First-principles data

We ran r2SCAN on SrBi2Nb2O9 in No. 36 and found that its a is 24.984 angstrom and its length of lattice vector c is 5.590 angstrom. When it is measured, a = 25, b = 5.506, c = 5.506 Å (diffraction, on the paper's own axes).

We ran HSEsol on CrC6O6 in No. 62 and found that its calculated min. direct gap is 5.05 eV.

When Ag5IO6 in No. 167 is calculated with r2SCANh, the average volume per atom is 14 Å3/atom. In experiments on it, the volume is 13.63 Å³/atom (diffraction).

We ran rVV10 on NdPO4 in No. 14 and found that its bulk modulus B is 121 GPa. As measured, NdPO4 (P21/c) has a bulk modulus of 127 GPa (polycrystal).

We ran RPA on orthorhombic Co2Si (on the r2SCAN structure) and found that its atomization energy per atom is 4.59 eV per atom.

When zinc-blende InAs is calculated with SCAN, the calculated band gap is 0.0 eV. Measurements on it find a band gap of 0.36 eV (zincblende, 300 K, direct).

When antifluorite Na2Se in Fm-3m (on the r2SCAN+rVV10 structure) is calculated with QSGW, the calculated min. direct gap is 5.11 eV.

We ran MS2 on KCN in Pmmn and found that its a is 4.210 angstrom, its b is 6.097 angstrom and its length of lattice vector c is 5.293 angstrom. When KCN (Pmmn) is measured, a = 4.2 Å (neutron diffraction, on the paper's own axes).

When CeRhAs in No. 62 is calculated with LDA, the spin moment at the Ce site is 0.00 Bohr magnetons.

We ran vdW-DF-cx on Fe3Al2Si3O12 garnet and found that its spin moment at the Fe site is 3.45 Bohr magnetons.

When Fe2GeO4 in No. 227 is calculated with r2SCAN, the average volume per atom is 11 Å3/atom. Experimentally, it has a volume of 10.63 Å³/atom (diffraction).

When KI in Fm-3m is calculated with BLYP, the speed of sound for longitudinal waves is 2.41 km/s, the shear wave velocity is 1.38 km/s and the Debye temperature θD is 123 K. When it is measured, the longitudinal speed of sound is 2.498 km/s (rock salt, single crystal, 300 K, Hill average of single-crystal constants, ultrasonic pulse), the transverse speed of sound is 1.371 km/s (NaCl structure, polycrystal, derived from elastic constants and density, VRH average) and the Debye temperature is 132 K (limit as T approaches 0 K).

We ran PBE on Gd4GaSbS9 in Aea2 and found that its spin moment at the Gd site is 6.89 Bohr magnetons.

When farringtonite (Mg3(PO4)2) is calculated with B3LYP, the ΔHf is -2.9 eV per atom. When it is measured, the formation enthalpy is -3780.7 kJ/mol (298 K).

We ran r2SCAN+rVV10 on monoclinic CrCl3 and found that its average volume per atom is 22 Å3/atom. As measured, CrCl3 (P3212) has a volume of 22.60 Å³/atom (diffraction).

We ran r2SCAN on hcp Sc in No. 194 and found that its magnetization M is 0.7 Bohr magnetons per atom.

When wurtz-stannite Cu2MgSiS4 is calculated with r2SCAN, the average volume per atom is 19 Å3/atom. When it is measured, the volume is 18.83 Å³/atom (293 K, diffraction).

We ran vdW-DF2 on kagome CsTi3Bi5 and found that its bulk modulus B is 23 GPa.

We ran PBEsol on CdSnP2 chalcopyrite and found that its high-frequency dielectric constant ε∞ is 13.3. Experiment gives CdSnP2 (I-42d) an electronic permittivity of 10 (chalcopyrite, 300 K, unpolarized, infrared).

When monoclinic ZrO2 is calculated with r2SCAN, the bulk modulus B is 189 GPa. In experiments on it, the bulk modulus is 210 GPa (ZrO2 type, 7-coordinated).

We ran optB86b-vdW on Cr7C3 in Pnma and found that its average volume per atom is 9 Å3/atom. Experimentally, it has a volume of 9.63 Å³/atom (diffraction).

We ran r2SCAN+rVV10 with independent particles and r2SCAN+rVV10's gap on AlSb in No. 216 (on the r2SCAN+rVV10 structure) (remark: at long wavelengths) and found that its index of refraction is 3.24 and its n_max − n_min is 0.000. Experimentally, it has a refractive index of 3.18.

When AlB2-type HfB2 in No. 191 is calculated with optB86b-vdW, the average volume per atom is 10 Å3/atom. Experiment gives it a volume of 9.90 Å³/atom (diffraction).

We ran PBE+D3 on C15 ZrCo2 and found that its a is 6.822 angstrom. In experiments on it, a = 6.951 Å (MgCu2 type (C15)).

We ran revPBE on Cs2AgBiBr6 double perovskite and found that its bulk modulus B is 15 GPa. As measured, it has a bulk modulus of 27.3 GPa.

We ran revPBE on EuPd2Si2 in No. 139 and found that its ΔHf is -0.8 eV per atom.

We ran BEEF-vdW on Cs2CdGe3S8 in No. 19 and found that its a is 7.618 angstrom, its b is 13.367 angstrom and its length of lattice vector c is 17.500 angstrom. Measurements on it find a = 7.419, b = 12.51, c = 17.084 Å (293 K, diffraction, on the paper's own axes).

We ran revPBE on PbAlO(BO3) in Pnma and found that its calculated band gap is 3.3 eV.

We ran G₀W₀@r2SCAN on villiaumite (NaF) (on the r2SCAN structure) and found that its calculated band gap is 11.8 eV. In experiments on it, the band gap is 11.5 eV (approximate value).

When Ba2ZnV2O8 in No. 14 is calculated with PBEsol, the average volume per atom is 15 Å3/atom. Experiment gives it a volume of 15.12 Å³/atom (diffraction).

We ran vdW-DF-cx on Cs2Cd3Te4 in No. 72 and found that its average volume per atom is 37 Å3/atom. As measured, it has a volume of 37.08 Å³/atom (diffraction).

When NdGaO3 in Pnma is calculated with HSE06, the ΔHf is -2.8 eV per atom.